{"formula": "barium strontium vanadium oxide BaSr2V6O18", "sg": "C222, orthorhombic", "xc": "r2SCAN", "largest atomic spin magnetic moment [μ_B]": 0.000}
{"formula": "ordered AlP0.5As0.25Sb0.25", "sg": "P-42m, tetragonal", "case": "uniaxial strain ∥ [110]: -3.6%, transverse dimensions constant", "xc": "GFN1-xTB (tight binding)", "energy relative to the unstrained structure [meV/atom]": 11.24, "uniaxial stress σ (positive in tension) [GPa]": -4.821}
{"formula": "HfZr3Si8", "sg": "Amm2", "case": "on the lattice of HfTi3Si8", "xc": "r2SCAN", "theoretical bandgap energy [eV]": 0.00}
{"formula": "Hf6CN5", "sg": "C2/m, monoclinic", "case": "-0.8% [100] uniaxial strain", "xc": "PET-OMAD-S (machine-learned potential)", "energy relative to the unstrained structure [meV/atom]": 1.163, "uniaxial stress σ (positive in tension) [GPa]": -4.079}
{"formula": "ordered Hf0.8Ti0.2N", "sg": "I4/mmm, tetragonal", "case": "(001) biaxial strain, ε = +1%", "xc": "CHGNet 0.3.0 (machine-learned potential)", "atomic volume [Å³/atom]": 11.4}
{"formula": "vanadium platinum telluride VPtTe4", "sg": "P2/m, monoclinic", "xc": "PBE+D3(BJ)", "d_min(V–first shell) [angstrom]": 2.686, "first-shell V bond distance (max.) [angstrom]": 2.715}
{"formula": "HfTi3Se5O3", "sg": "Pmm2, orthorhombic", "case": "9 GPa", "xc": "PBEsol", "lattice parameter a [angstrom]": 3.210, "lattice parameter b [angstrom]": 8.588, "cell length c [angstrom]": 7.440, "theoretical density [g/cm^3]": 6.194, "mean distance to the closest neighbouring atom [angstrom]": 2.106, "d_min(Hf–first shell) [angstrom]": 1.975}
{"formula": "sodium copper oxide NaCuO", "sg": "I4/mmm, tetragonal", "case": "(001) biaxial strain, ε = +1%", "xc": "MACE-MPA-0 (machine-learned potential)", "energy relative to the unstrained structure [meV/atom]": 0.993, "mean in-plane stress (negative in compression) [GPa]": 0.982}
{"formula": "fcc Ir", "xc": "PBE", "average DOS within approximately ±0.2 eV of the Fermi level [states/eV per atom]": 0.962, "average band velocity magnitude at E_F [10⁵ m/s]": 7.583, "Voigt–Reuss–Hill shear modulus [GPa]": 224.0, "E_VRH [GPa]": 553.3, "C11 [GPa]": 588.1, "C12 [GPa]": 228.3, "measured": "shear modulus 209.7 GPa, Young's modulus 530 GPa (fcc, approximate), C11 580 GPa (fcc, 298 K), C12 242 GPa (fcc, 298 K)"}
{"formula": "palladium nickel germanide PdNiGe2", "sg": "Pmn2_1, orthorhombic", "xc": "PBEsol", "lattice parameter a [angstrom]": 3.518, "lattice parameter b [angstrom]": 5.537, "cell length c [angstrom]": 5.979, "theoretical density [g/cm^3]": 8.850, "mean distance to the closest neighbouring atom [angstrom]": 2.406}
{"formula": "Zr6CN3", "sg": "R3, rhombohedral", "xc": "PET-MAD-S 1.6 (machine-learned potential)", "bulk modulus B [GPa]": 172}
{"formula": "ordered Sn0.5Si0.5O2", "sg": "Pmn2_1, orthorhombic", "case": "(001) biaxial strain, ε = -1%", "xc": "PBE+D3", "directionally averaged hole effective mass (harmonic mean) [m_e]": 1.569}
{"formula": "PbSi3Ge4", "sg": "Amm2", "xc": "PBE", "remark": "doubtful", "Voigt–Reuss–Hill shear modulus [GPa]": 35.13, "E_VRH [GPa]": 86.77, "ν_H": 0.235, "longitudinal sound speed in the polycrystalline material [km s⁻¹]": 4.527, "isotropic aggregate V_S [km s⁻¹]": 2.664, "elastic-constant Debye temperature T_D [K]": 303.0}
{"formula": "strontium indium silicide SrIn2Si2", "sg": "P4mm, tetragonal", "xc": "PBEsol", "theoretical density [g/cm^3]": 4.276, "mean distance to the closest neighbouring atom [angstrom]": 2.814, "lattice parameter a [angstrom]": 4.410, "cell length c [angstrom]": 7.457, "mean distance d_avg of the 9 nearest atoms from the Sr site [angstrom]": 3.375}
{"formula": "β-TaNO", "sg": "P2_1/c, monoclinic", "xc": "PBEsol", "E_form [eV atom⁻¹]": -2.07}
{"formula": "Si8C7Ge", "sg": "Pm, monoclinic", "case": "(001) biaxial strain, ε = -1%", "xc": "PBE", "atomic volume [Å³/atom]": 11.4}
{"formula": "ordered PtGe0.25Si0.75", "sg": "Pm, monoclinic", "case": "-1% [010] uniaxial strain", "xc": "MACE-MPA-0 (machine-learned potential)", "atomic volume [Å³/atom]": 15.5}
{"formula": "calcium tin telluride Ca3Sn2Te7", "sg": "I4/mmm, tetragonal", "case": "2 GPa", "xc": "LDA", "average DOS within approximately ±0.4 eV of the Fermi level [states/eV per atom]": 0.506}
{"formula": "ordered In0.5Sc0.5N", "sg": "P3m1, trigonal", "case": "+2% [1-100] uniaxial strain", "xc": "PBEsol", "m_e* [m_e]": 0.19}
{"formula": "TiSnS4", "sg": "I-4m2", "case": "at 3 GPa", "xc": "HSE06", "theoretical lowest direct band-gap energy E_dir [eV]": 1.302}
{"formula": "yttrium manganese silicide YMnSi", "sg": "P4/nmm, tetragonal", "xc": "MACE-MPA-0 (machine-learned potential)", "atomic volume [Å³/atom]": 18.7}
{"formula": "Mn-Fe-Ni compound MnFeNi2", "sg": "Pmmm, orthorhombic", "case": "(001) biaxial strain, ε = -2.4%", "xc": "SevenNet-l3i5 (machine-learned potential)", "energy relative to the unstrained structure [meV/atom]": 12.54, "mean in-plane stress (negative in compression) [GPa]": -7.543}
{"formula": "Ti-Mo compound TiMo", "sg": "Cmmm, orthorhombic", "case": "uniaxial strain ∥ [010]: -2.4%, transverse dimensions constant", "xc": "PBE", "remark": "without LO-TO splitting", "maximum zone-center phonon frequency (no LO-TO splitting) [cm⁻¹]": 242}
{"formula": "copper beryllium phosphide CuBeP", "sg": "P4/nmm, tetragonal", "xc": "PBE", "lowest Γ-point phonon frequency excluding acoustic modes (imaginary reported as negative) [cm⁻¹]": -86.81}
{"formula": "ordered In0.5Ga0.5N", "sg": "P3m1, trigonal", "xc": "r2SCAN", "atomic volume [Å³/atom]": 13.5}
{"formula": "In4AsN3", "sg": "P-43m, cubic", "case": "+2.25% [111] uniaxial strain", "xc": "GFN1-xTB (tight binding)", "lowest Γ-point phonon frequency excluding acoustic modes (imaginary reported as negative) [cm⁻¹]": 47.61}
{"formula": "Si", "sg": "C2/m, monoclinic", "case": "(001) biaxial strain, ε = +1.6%", "xc": "r2SCANh", "remark": "doubtful: the step to a band edge, which was taken from another method's bands, may not hold here", "theoretical lowest direct band-gap energy E_dir [eV]": 0.913, "measured": "unstrained Si (phase not stated): smallest direct gap 3.4 eV (4 K)"}
{"formula": "Si4CSn3", "sg": "Pm, monoclinic", "case": "+2% [010] uniaxial strain", "xc": "PBEsol", "atomic volume [Å³/atom]": 21.7}
{"formula": "Ni2AgGe", "sg": "Fm-3m", "case": "on the lattice of Ni2ZnGe", "xc": "r2SCAN", "total magnetic moment per atom [μ_B/atom]": 0.00}
{"formula": "α-GeTe", "case": "+1.6% biaxial strain in (0001), no Poisson relaxation", "xc": "PBE", "remark": "without LO-TO splitting", "maximum zone-center phonon frequency (no LO-TO splitting) [cm⁻¹]": 134, "measured": "unstrained GeTe (rhombohedral ferroelectric, R3m): highest zone-centre phonon 127 cm⁻¹ (Raman scattering)"}
{"formula": "cadmium tin oxide CdSnO3", "sg": "Pnma, orthorhombic", "xc": "HSE06@PBE", "theoretical lowest direct band-gap energy E_dir [eV]": 2.146, "measured": "band gap 3.0 eV (powder)"}
{"formula": "mercury zinc telluride Hg2ZnTe3", "sg": "C2, monoclinic", "xc": "LDA", "theoretical lowest direct band-gap energy E_dir [eV]": 0.789}